{"compound": "Cl6 In1 Rb1 Zn1", "space_group": "P312, no. 149", "method": "DD-r2SCANH", "computed band gap [eV]": 7.09}
{"compound": "Bi1 H2 Lu1 O2 S2", "space_group": "Pm, no. 6", "method": "HSE06+BSE", "refractive index at 589 nm with excitons": 2.854}
{"compound": "Rh2 Ta1", "space_group": "Cmmm, no. 65", "method": "r2SCAN meta-GGA", "longest distance from Rh to its first shell of neighbours [Å]": 2.871}
{"compound": "lead iron tantalate", "space_group": "P4/mmm, no. 123", "method": "r2SCAN meta-GGA", "remark": "not the ground state", "reflectance at 589 nm [%]": 22.73, "refractive index at 589 nm": 2.821, "extinction coefficient at 589 nm": 0.043, "refractive index at 193 nm": 2.048, "extinction coefficient at 193 nm": 1.919}
{"compound": "Au2 In1 Sb3", "space_group": "Imm2, no. 44", "method": "r2SCAN meta-GGA", "volume [Å³ per atom]": 28.1}
{"compound": "Sc3Rh2Pt", "space_group": "P4/mmm", "method": "PBEsol+DMFT", "largest lasting moment of a d shell in the paramagnet [μB]": 0.047, "largest instantaneous moment of a d shell [μB]": 1.178, "mass enhancement of the quasiparticles": 1.042}
{"compound": "Cd1 Cu4 Y1", "space_group": "F-43m, no. 216", "method": "PET-MAD-S 1.6 (machine-learned potential)", "lowest optical phonon at the zone centre (negative if imaginary) [cm⁻¹]": 114.6}
{"compound": "Ni1 Pd5 Si3", "space_group": "I-4m2, no. 119", "system": "-0.5% uniaxial strain along [100]", "method": "HSE06 hybrid DFT", "density of states within about 0.2 eV of the Fermi level [states/eV per atom]": 0.346, "energy relative to the unstrained cell [meV/atom]": 0.170, "uniaxial stress, positive in tension [GPa]": -0.820}
{"compound": "As2 Be1", "space_group": "C2/c, no. 15", "system": "-0.8% biaxial strain in the (001) plane", "method": "MACE-MPA-0 (machine-learned potential)", "energy relative to the unstrained cell [meV/atom]": 0.912, "mean in-plane stress, positive in tension [GPa]": -0.936}
{"compound": "Ca2 Cr3 Ni3 P6 Sr1", "space_group": "F222, no. 22", "method": "r2SCAN meta-GGA", "longest distance from Sr to its first shell of neighbours [Å]": 3.416}
{"compound": "Pt2CuAgGa4", "space_group": "Pm", "system": "on the lattice of Pt2AgAuGa4", "method": "HSE06 hybrid DFT", "computed band gap [eV]": 0.00}
{"compound": "uranium diantimonide", "space_group": "P4/nmm, no. 129", "method": "DFT (PBEsol)", "formation energy [eV per atom]": -0.20, "lab value": "formation enthalpy = -175.7 kJ/mol (298.15 K, National Bureau of Standards evaluation of thermochemical data)"}
{"compound": "manganese selenide", "space_group": "P-3m1, no. 164", "method": "r2SCAN+rVV10", "volume [Å³ per atom]": 24.3, "lab value": "MnSe (P63mc): volume = 24.70 Å³/atom (diffraction)"}
{"compound": "carbon dioxide", "space_group": "Pnma, no. 62", "system": "at 2 GPa", "method": "TPSSh", "computed band gap [eV]": 8.13}
{"compound": "Mo1 Nb1 Se6 W1", "space_group": "Cm, no. 8", "method": "r2SCAN+SOC", "remark": "doubtful: it includes the strain energy of another functional's geometry", "formation energy [eV per atom]": -0.77}
{"compound": "Sr2NiSi3", "space_group": "P-62m", "method": "PET-OMat-S (machine-learned potential)", "shear modulus (Hill average) [GPa]": 28.39, "Young's modulus (Hill average) [GPa]": 72.16, "elastic constant C11 [GPa]": 79.65, "elastic constant C12 [GPa]": 32.82, "elastic constant C13 [GPa]": 29.73, "elastic constant C33 [GPa]": 141.6}
{"compound": "Br1 Se2", "space_group": "C2/m, no. 12", "method": "r2SCAN+D3(BJ)", "formation energy [eV per atom]": -0.14}
{"compound": "ordered CdS0.5Se0.25Te0.25", "space_group": "R3m, no. 160", "method": "PET-OMat-S (machine-learned potential)", "remark": "without LO-TO splitting", "highest zone-center phonon frequency [cm⁻¹]": 232}
{"compound": "Cr2 Cu1 Ru3", "space_group": "P4/mmm, no. 123", "method": "DFT (PBEsol)", "density [g/cm³]": 10.42, "mean distance to the nearest neighbour [Å]": 2.546, "lattice constant a [Å]": 2.651, "lattice constant c [Å]": 10.67, "mean distance from the Ru site to its 12 nearest neighbours [Å]": 2.607}
{"compound": "silica", "space_group": "P21/c, no. 14", "system": "-0.75% biaxial strain in the (100) plane", "method": "DFT (PBEsol)", "remark": "doubtful", "hole mass (harmonic mean over directions) [m_e]": 2.895}
{"compound": "palladium sulfide", "space_group": "P63/mmc, no. 194", "method": "HSE06 hybrid DFT", "volume [Å³ per atom]": 16.0, "lab value": "PdS (P42/m): volume = 17.07 Å³/atom (diffraction)"}
{"compound": "ordered Ba0.5Ca0.5Mg2Sb2", "space_group": "Cmmm, no. 65", "method": "PET-OMAD-S (machine-learned potential)", "volume [Å³ per atom]": 28.5}
{"compound": "selenium", "space_group": "C2/c, no. 15", "method": "rev-vdW-DF2", "shortest distance from Se to its first shell of neighbours [Å]": 2.364, "longest distance from Se to its first shell of neighbours [Å]": 2.414}
{"compound": "Fe3 Hf1 Ta2", "space_group": "P4/mmm, no. 123", "method": "TPSS", "density of states within about 0.2 eV of the Fermi level [states/eV per atom]": 0.721, "spin polarisation near the Fermi level [%]": 68.27, "largest spin moment on one atom [μB]": 1.076}